Crystal & Symmetry & Case & observed & Functional & Remark & Maximum zone-center phonon frequency (no LO-TO splitting) [cm-1] \\
\hline
CsK$_5$P$_2$ & P3m1 & - & - & DFT (r2SCAN) & without LO-TO splitting & 170 \\
GeIn & F$\bar{4}$3m & - & - & DFT (r2SCAN) & without LO-TO splitting & 169 \\
carbon disulfide & Cmce & - & highest zone-centre phonon = 1530 cm⁻¹ (ATR infrared) & HSE06+D3 & without LO-TO splitting & 1596 \\
ScGaAl2N4 & C2/m & - & - & DFT (PBEsol) & without LO-TO splitting & 702 \\
C6H10N2O4 & Ibam & at 1.5 GPa & - & r2SCAN+D3(BJ) & without LO-TO splitting & 3243 \\
AuInSe$_2$ & R$\bar{3}$m & - & - & rev-vdW-DF2 & without LO-TO splitting & 245 \\
C26H10F4S4 & P21/c & at 1.5 GPa & - & PET-MAD-S 1.6+D3(BJ) (machine-learned potential) & without LO-TO splitting & 3244 \\
C$_{10}$H$_6$B$_2$F$_4$N$_4$ & C2/m & at 4 gigapascals & - & HSE06+D3(BJ) & without LO-TO splitting & 3529 \\
AlB2-type TaB2 & P6/mmm & +2.4% uniaxial strain along [11-20] & - & PET-MAD-S 1.6 (machine-learned potential) & without LO-TO splitting & 835 \\
Se2F & C2/m & - & - & DFT-LDA & without LO-TO splitting & 311 \\
KLiNb$_2$Se$_6$ & R3 & - & - & SevenNet-0 (machine-learned potential) & without LO-TO splitting & 265 \\
GaMg$_2$Y$_3$ & P$\bar{3}$m1 & - & - & DFT (PBEsol) & without LO-TO splitting & 246 \\
Hg$_2$SSe$_4$Zn$_3$ & R3m & - & - & PET-MAD-S 1.6 (machine-learned potential) & without LO-TO splitting & 306 \\
Mg$_2$Pt$_2$Si$_3$ & C2/m & - & - & PET-OMat-S (machine-learned potential) & without LO-TO splitting & 371 \\
Mn$_6$Si & R$\bar{3}$m & - & - & SevenNet-l3i5 (machine-learned potential) & without LO-TO splitting & 356 \\
CoMnPd$_2$ & C2/m & - & - & PET-OMat-S (machine-learned potential) & without LO-TO splitting & 229 \\
Co$_2$Ir$_3$ & Cmmm & - & - & PET-OMat-S (machine-learned potential) & without LO-TO splitting & 317 \\
C$_{30}$H$_{10}$F$_6$N$_2$O$_4$S$_2$ & P2$_1$/c & at 4 gigapascals & - & r2SCAN+D3(BJ) & without LO-TO splitting & 3292 \\
Cu$_3$Mg & Pm$\bar{3}$m & - & - & DFT (r2SCAN) & without LO-TO splitting & 313 \\
C$_{22}$H$_{18}$Cl$_2$N$_2$Pd & P$\bar{1}$ & at 2 gigapascals & - & r2SCAN+D3(BJ) & without LO-TO splitting & 3224 \\
CsRb3Gd4Te8 & R-3m & - & - & DFT (r2SCAN) & without LO-TO splitting & 143 \\
Ir$_8$Si & I4/mmm & - & - & MACE-MPA-0 (machine-learned potential) & without LO-TO splitting & 180 \\
Ir$_5$Ru$_7$ & P3m1 & - & - & SevenNet-0 (machine-learned potential) & without LO-TO splitting & 223 \\
CsF$_3$Ge & R3c & - & - & SevenNet-0 (machine-learned potential) & without LO-TO splitting & 433 \\
Al$_2$FePt & P4/mmm & - & - & DFT (PBEsol) & without LO-TO splitting & 451 \\
lead scandium tantalate & Pmm2 & - & Pb2ScTaO6 (Fm-3m): highest zone-centre phonon = 830 cm⁻¹ (Raman scattering) & PET-OMat-S (machine-learned potential) & without LO-TO splitting & 721 \\
Cu$_7$Ru & Fm$\bar{3}$m & - & - & GFN1-xTB (tight binding) & without LO-TO splitting & 167 \\
Al$_3$CoCu$_2$ & P$\bar{3}$m1 & - & - & MACE-MPA-0 (machine-learned potential) & without LO-TO splitting & 317 \\
C$_{15}$H$_7$Cl$_2$N$_4$O$_2$ & P2$_1$/c & at 1 gigapascals & - & r2SCAN+D3(BJ) & without LO-TO splitting & 3268 \\
Cd$_2$SSe$_5$Zn$_4$ & Cm & - & - & PET-MAD-S 1.6 (machine-learned potential) & without LO-TO splitting & 301 \\
CuPSe$_2$Y$_2$ & I$\bar{4}$m2 & - & - & DFT-LDA & without LO-TO splitting & 322 \\
Al$_3$Np & Pm$\bar{3}$m & under uniaxial strain of +3% in the [110] direction & - & DFT (r2SCAN) & not the ground state; doubtful; without LO-TO splitting & 271 \\